{"formula": "LiLuC2O6", "sg": "R-3, #148", "xc": "MACE-MPA-0 (machine-learned potential)", "formation enthalpy [eV/atom]": -2.3}
{"formula": "Zr3HfCN3", "sg": "Amm2, #38", "case": "at the lattice parameters of Zr3NbCN3", "xc": "DFT-LDA", "DOS near EF (about ±0.2 eV) [states/eV per atom]": 0.275}
{"formula": "D022 MoNi3", "sg": "I4/mmm", "xc": "r2SCAN meta-GGA", "cell volume per atom [Å³/atom]": 12, "lab value": "MoNi3 (Pmmn): volume 11.90 Å³/atom (diffraction)"}
{"formula": "tungsten dioxide", "sg": "Fm-3m, #225", "xc": "r2SCAN meta-GGA", "cell volume per atom [Å³/atom]": 10, "lab value": "WO2 (P21/c): volume 11.09 Å³/atom (diffraction)"}
{"formula": "calcium gallium germanide (Ca2GaGe)", "sg": "Amm2, #38", "xc": "PBEsol+SOC", "theoretical band gap Eg [eV]": 0.0}
{"formula": "ScGa3Se4Te2", "sg": "C2", "xc": "rev-vdW-DF2", "cell volume per atom [Å³/atom]": 26}
{"formula": "Si2CGe", "sg": "Pmm2, #25", "case": "uniaxial strain ∥ [010]: -0.75%", "xc": "r2SCAN meta-GGA", "cell volume per atom [Å³/atom]": 15}
{"formula": "AgZnGaS3", "sg": "Cm", "xc": "optB88-vdW", "remark": "without LO-TO splitting", "highest Γ-point phonon frequency [cm-1]": 365}
{"formula": "InSb2GaAlAs5", "sg": "Cm, #8", "xc": "DFT-LDA", "cell volume per atom [Å³/atom]": 26}
{"formula": "BaSrTiNbO6", "sg": "F-43m, #216", "xc": "DFT (PBEsol)", "electrical resistivity at 300 K [uOhm cm]": 15}
{"formula": "magnesium mercury zinc oxide (Mg2HgZn2O5)", "sg": "R3m, #160", "xc": "HSE06 hybrid DFT", "theoretical band gap Eg [eV]": 1.3}
{"formula": "indium aluminum nitride (In5AlN6)", "sg": "P31m, #157", "xc": "r2SCAN meta-GGA", "cell volume per atom [Å³/atom]": 15}